{"formula": "Ge₂N₂O", "sg": "Cmc2₁", "case": "under 4 GPa", "xc": "HSE06@PBE", "theoretical bandgap energy [eV]": 4.5}
{"formula": "WSnS₄ (tungsten tin sulfide)", "sg": "P2/m", "xc": "PBE+D3(BJ)", "theoretical bandgap energy [eV]": 0.0}
{"formula": "titanium orthosilicate", "sg": "P6₃mc", "case": "same cell size and shape as SnSiO₄", "xc": "PBE0+D3(BJ)-ATM", "theoretical bandgap energy [eV]": 6.1}
{"formula": "rubidium hafnium chloride", "sg": "Fm-3m", "case": "same cell size and shape as Cs₂HfCl₆", "xc": "HSE06@PBE", "theoretical bandgap energy [eV]": 5.8}
{"formula": "C40 tungsten disilicide", "xc": "HSEsol", "theoretical bandgap energy [eV]": 0.4, "experiment": "WSi2 (hexagonal, P6222): band gap = 0.4 eV (film, from temperature dependence of resistivity, resistivity versus temperature)"}
{"formula": "NbReS2Te2", "sg": "P-6m2", "case": "at 3 GPa", "xc": "PBE+D3(BJ)", "theoretical bandgap energy [eV]": 0.0}
{"formula": "cubic BTO", "case": "biaxial ε_∥ = -3%, (110) plane", "xc": "DFT (PBEsol)", "theoretical bandgap energy [eV]": 1.7, "experiment": "unstrained BaTiO3 (Pm-3m): band gap = 3.41 eV (thermal gap from high-temperature equilibrium conductivity (above 600 C), conductivity minimum vs PO2)"}
{"formula": "cuprite copper(I) oxide", "case": "under biaxial strain of +2.4% in the (111) plane, other dimensions fixed", "xc": "LAK", "theoretical bandgap energy [eV]": 0.7, "experiment": "unstrained Cu2O (Pn-3m): band gap = 2.1 eV (298 K)"}
{"formula": "Ag4Sb4Se7S", "sg": "R3m", "xc": "DFT (PBEsol)", "theoretical bandgap energy [eV]": 0.0}
{"formula": "α-cesium chloride", "case": "under biaxial strain of +1.5% in the (111) plane, other dimensions fixed", "xc": "B3PW91", "theoretical bandgap energy [eV]": 7.0, "experiment": "unstrained CsCl (Pm-3m): band gap = 8.3 eV"}
{"formula": "aluminum arsenide", "xc": "GW (G₀W₀@PBE)", "theoretical bandgap energy [eV]": 2.1, "experiment": "band gap = 2.16 eV (approximate)"}
{"formula": "Zr₅S₈Se₂", "sg": "P-3m1", "xc": "r2SCAN+rVV10", "theoretical bandgap energy [eV]": 0.6}
{"formula": "ZnCd₃S₃Se", "sg": "R3m", "case": "biaxial ε_∥ = +0.8%, (10-10) plane", "xc": "hybrid DFT (HSE06)", "theoretical bandgap energy [eV]": 2.1}
{"formula": "PbTiSrBaO₆", "sg": "Pmm2", "xc": "DFT (r2SCAN)", "theoretical bandgap energy [eV]": 1.7}
{"formula": "SnSi₂O₆", "sg": "C222", "case": "same cell size and shape as GeSi₂O₆", "xc": "WC", "theoretical bandgap energy [eV]": 3.4}
{"formula": "CdZnSe2", "sg": "P3m1", "case": "+1% biaxial strain in the (0001) plane, other dimensions held", "xc": "B3PW91", "theoretical bandgap energy [eV]": 1.9, "experiment": "unstrained CdZnSe2 (alloy, F-43m): band gap = 2.1 eV (experimental value quoted from Adachi's 2009 compilation)"}
{"formula": "LaLuSi2O7", "sg": "C2", "case": "+6.75% shear strain between [100] and [010]", "xc": "DFT (PBE)", "theoretical bandgap energy [eV]": 4.8}
{"formula": "β-Si3N4", "sg": "P63/m", "case": "+0.5% biaxial strain in the (0001) plane", "xc": "HSE06@PBE", "theoretical bandgap energy [eV]": 5.8, "experiment": "unstrained Si3N4 (γ, spinel, Fd-3m): band gap = 5.05 eV"}
{"formula": "orthorhombic barium fluoride", "xc": "HSE06@PBE", "theoretical bandgap energy [eV]": 9.0, "experiment": "BaF2 (cubic fluorite, Fm-3m): band gap = 11.0 eV"}
{"formula": "GeSi₅", "sg": "Imm2", "case": "uniaxially strained by +3% along [001], zero transverse strain", "xc": "HSE06@PBE", "theoretical bandgap energy [eV]": 1.0}
{"formula": "Ge₂SSe", "case": "two-dimensional structure", "xc": "PW91", "theoretical bandgap energy [eV]": 1.1}
{"formula": "Pb₈S₇Se", "sg": "P2/m", "case": "under biaxial strain of +1.5% in the (001) plane, other dimensions fixed", "xc": "DFT (r2SCAN)", "theoretical bandgap energy [eV]": 0.7}
{"formula": "cubic perovskite STO", "xc": "LDA (VWN)", "theoretical bandgap energy [eV]": 1.8, "experiment": "band gap = 3.25 eV (cubic perovskite)"}
{"formula": "Ge₃Si₂", "sg": "R3m", "case": "biaxial ε_∥ = +1.5%, (100) plane", "xc": "DFT (PBEsol)", "theoretical bandgap energy [eV]": 0.2, "experiment": "Si0.4Ge0.6 (alloy, amorphous): optical gap = 1.53 eV (film, hydrogenated (about 10 at.% H), E04 gap (absorption 10^4 cm-1), photothermal deflection spectroscopy)"}
{"formula": "Pb2SnTiO6", "sg": "P4/mmm", "xc": "HSEsol", "theoretical bandgap energy [eV]": 3.3}
{"formula": "CdZnTe2", "sg": "P3m1", "xc": "r2SCAN0", "theoretical bandgap energy [eV]": 2.5}
{"formula": "TiTaSi₄ (titanium tantalum silicide)", "sg": "Amm2", "xc": "DFT (LDA)", "theoretical bandgap energy [eV]": 0.0}
{"formula": "Ruddlesden-Popper Ba2PbO4", "sg": "I4/mmm", "xc": "HSE06@PBE", "theoretical bandgap energy [eV]": 2.5, "experiment": "band gap = 1.7 eV (tetragonal, powder)"}
{"formula": "Hf₂ZrNbO₈ (hafnium zirconium niobium oxide)", "sg": "C222", "xc": "DFT (PBEsol)", "theoretical bandgap energy [eV]": 0.0}
{"formula": "Pt₄Tl₂Bi₃Cl₃ (platinum thallium bismuth chloride)", "case": "two-dimensional structure", "xc": "HSE06@PBE", "theoretical bandgap energy [eV]": 2.0}
{"formula": "Al₄Ga₄N₇As", "sg": "Pm", "case": "-1.6% uniaxial deformation along [100]", "xc": "DFT (PBE)", "theoretical bandgap energy [eV]": 0.0}
{"formula": "gallium nitride", "sg": "P6₃/mmc", "case": "under 2 GPa", "xc": "rev-vdW-DF2", "theoretical bandgap energy [eV]": 1.3, "experiment": "GaN (phase not stated) at ambient pressure: band gap = 3.4 eV (direct, approximate)"}